Simulation summary

Task: estimate the MACE-MPA-0 (machine-learned potential) result for CdHfRe2Fe2 (space group Pm).
Answer: atomic volume 15.6 Å³/atom

Q: What does LDA give for the Ni₃FeB₂(110) surface (space group Fmm2, #42) (5.4 Å film) (remark: not the ground state; doubtful: it includes the strain energy of another functional's geometry)?
A: The surface energy γ is 3.04 J/m2.

Task: estimate the PBE+D3(BJ) result for a sheet of SnGeSb4Se8 (space group Cm) (2 layers).
Answer: mean NN distance 2.778 Å, thickness d from the bottommost to the topmost atom 23.56 Å and mean interlayer d-spacing 13.04 Å

Q: What does MACE-MPA-0 (machine-learned potential) give for the NiCoMn₂(110) surface (space group P4/mmm, #123) (6.1 Å film)?
A: The surface energy γ is 1.84 J/m2.

Task: estimate the PBE result for the Ru₂Si(001) surface (space group Pnma, #62) (3.7 Å film).
Answer: density of electronic states g(E) within roughly 0.2 eV on either side of the Fermi level 0.833 states/eV per atom

Task: estimate the PBE+D3(BJ) result for the perovskite LuLaO₃(001) surface (11.6 Å film).
Answer: valence band maximum below the vacuum level 4.76 eV

Task: estimate the PBE result for Sn4P3 (space group R-3m) (remark: doubtful).
Answer: density of electronic states g(E) within roughly 0.2 eV on either side of the Fermi level 0.316 states/eV per atom

Q: What does LDA give for the wurtzite BN(10-10) surface (8.8 Å film) (remark: doubtful: it includes the strain energy of another functional's geometry)?
A: The surface energy γ is 2.46 J/m2.

Task: estimate the rigid-ion Morse (force field) result for GdScO3 (space group Pnma).
Answer: atomic volume 12.7 Å³/atom
When GdScO3 (Pnma) is measured, the volume is 12.47 Å³/atom (diffraction).

Task: estimate the GLLB-SC result for a freestanding sheet of BiSbSeTe₂.
Answer: calculated maximum gap around the Fermi energy 1.334 eV and calculated highest occupied to lowest unoccupied eigenvalue gap 1.334 eV

Q: What does PBEsol give for the (110) surface of FeNiB2 (space group Amm2) (6.2 Å film)?
A: The surface energy γ is 2.32 J/m2.

Q: What does r2SCAN give for the rock-salt LiF(110) surface (21.3 Å film)?
A: The E_vac − E_CBM is 0.61 eV.
Experiment gives LiF (Fm-3m) an electron affinity of 1 eV (nanostructure, 15 nm nanocrystalline film on Si(001), not epitaxial, (e).

Task: estimate the PBEsol result for ordered Ga₁.₅Al₀.₅NP (space group Cm, #8).
Answer: E_form -0.41 eV per atom

Task: estimate the WC result for the (110) surface of zinc-blende SiGe (space group F-43m) (3.9 Å film, hydrogen-capped).
Answer: E_vac − E_CBM 2.76 eV

Task: estimate the PBEsol result for the BiLiSeTe(100) surface (space group Pmn2₁, #31) (6.7 Å film).
Answer: mean NN distance 2.776 Å, film thickness t from the outermost nuclear positions 4.740 Å and shortest nearest-neighbor distance 2.531 Å

Task: estimate the PBEsol result for the (010) surface of PtPdSi2 (space group Pmc21) (18.0 Å film).
Answer: workfunction 4.83 eV

Task: estimate the PBE result for rock-salt NaF.
Answer: length of lattice vector a 4.696 Å, crystallographic density Dx 2.693 g/cm³, mean NN distance 2.348 Å and mean interatomic distance between sodium and its 6 nearest neighbouring atoms 2.348 Å
When NaF (Fm-3m) is measured, a = 4.62 Å (298 K) and the density is 2.78 g/cm³ (villiaumite).

Task: estimate the rSCAN result for W₂Ta₂C₃N (space group Fmm2, #42) (remark: doubtful).
Answer: density of electronic states g(E) within roughly 0.4 eV on either side of the Fermi level 0.325 states/eV per atom

Q: What does PBE give for Mo substituting for Ti in TiTaSi4 (space group F222) (1 in 6)?
A: The length of lattice vector a is 4.790 Å, the b is 8.342 Å, the c-axis lattice parameter is 8.640 Å, the average of the 14 shortest interatomic distances from the doping site is 2.857 Å and the atomic volume change ΔΩ/Ω0 is -0.310 %.

Task: estimate the LAK result for the β-AlAgO₂(010) surface (3.4 Å film) (remark: doubtful: it includes the strain energy of another functional's geometry).
Answer: surface energy γ 1.58 J/m2

Task: estimate the WC result for the Li_{Mg} defect (13-fold site) in AlMg (space group P2/m, #10) (16.7% Li).
Answer: density of electronic states g(E) within roughly 0.4 eV on either side of the Fermi level 0.404 states/eV per atom

Task: estimate the RPBE result for the SnCdAs₂(11-20) surface (space group R-3m, #166) (6.0 Å film) (remark: doubtful: it includes the strain energy of another functional's geometry).
Answer: surface energy γ 0.37 J/m2

Task: estimate the PBE+D3(BJ) result for the Se_{As} defect in Ga₂InAsSb₂ (space group P3m1, #156) (1 in 4).
Answer: density of electronic states g(E) within roughly 0.4 eV on either side of the Fermi level 0.134 states/eV per atom

Q: What does HSE06@PBE give for the ordered In₀.₅Al₀.₅Sb(11-20) surface (space group R3m, #160) (4.5 Å film)?
A: The calculated energy band gap is 1.80 eV.